DFT results

Compound; Space group; System; experiment; Method; Calculated minimum direct band gap [eV]
Mg3ZnO4; P4/mmm; -3.6% uniaxial strain along [001], other dimensions held; -; HSE06@PBE; 5.360
ordered Mg0.4Cd0.6Se0.2Te0.8; Cm, #8; +1.5% uniaxial strain along [010]; -; PBE0@PBE; 2.536
bridgmanite (MgSiO3); Pnma; -; MgSiO3 (enstatite, Pbca): band gap = 8.8 eV (300 K, normal-incidence specular reflectance); HSE06@PBE; 7.902
Ba2TiSnO6; P4/mmm; +0.5% biaxial strain in the (001) plane; -; hybrid DFT (HSE06); 3.412
ordered Hf0.5Zr0.5O2; P4/mmm, #123; -; -; SCAN; 3.807
SnGe3Se3Te; Pm; -; -; HSE06@PBE; 0.841
HfPtSe4; P2/m, #10; -; -; GW (G₀W₀@PBE); 1.215
InGaSe2; P-6m2; -; -; r2SCAN+D3(BJ); 0.998
Na2GeO2; P2_12_12_1, #19; -; -; DFT (r2SCAN); 3.131
ordered Sc0.75Ga0.25N; P4/mmm, #123; -; -; HSEsol; 1.233
Hf2ZrTiO8; Pm; +3% biaxial strain in the (001) plane; -; vdW-DF-cx; 3.033
Ge2Bi2STe4; Cm; -; -; DFT (r2SCAN); 0.688
cubic perovskite PZO; -; -; -; B3LYP; 3.936
ordered PbS0.5Se0.5; P4/mmm, #123; -1% uniaxial strain along [001]; unstrained PbS0.5Se0.5 (alloy, Fm-3m): band gap = 0.33 eV (300 K); LAK; 1.055
LaCuS2; P2_1/c, #14; +2% uniaxial strain along [010]; -; DFT-PBE; 1.184
GaAl3P2Sb2; P-4m2; +3% biaxial strain in the (001) plane, other dimensions held; -; PBE0; 2.015
cubic perovskite calcium stannate; -; at 4 GPa; -; SCAN; 3.907
ordered Mg0.5Zn0.5Te; R3m, #160; -; -; PBE0; 3.114
YAl3N4; Cm, #8; -; -; DFT-PBEsol; 2.876
Ge2N2O; Cmc2_1, #36; -; -; PBE0@PBE; 4.867
titanium orthosilicate (TiSiO4); P2, #3; +1.5% shear strain between [100] and [001]; -; B3LYP; 6.027
SrAl2TiO6; R32, #155; -; -; hybrid DFT (HSE06); 3.266
ScIn2YN4; P3m1, #156; +3% biaxial strain in the (11-20) plane, other dimensions held; -; GLLB-SC; 1.552
cubic spinel germanium nitride; -; -; -; HSE06@PBE; 3.140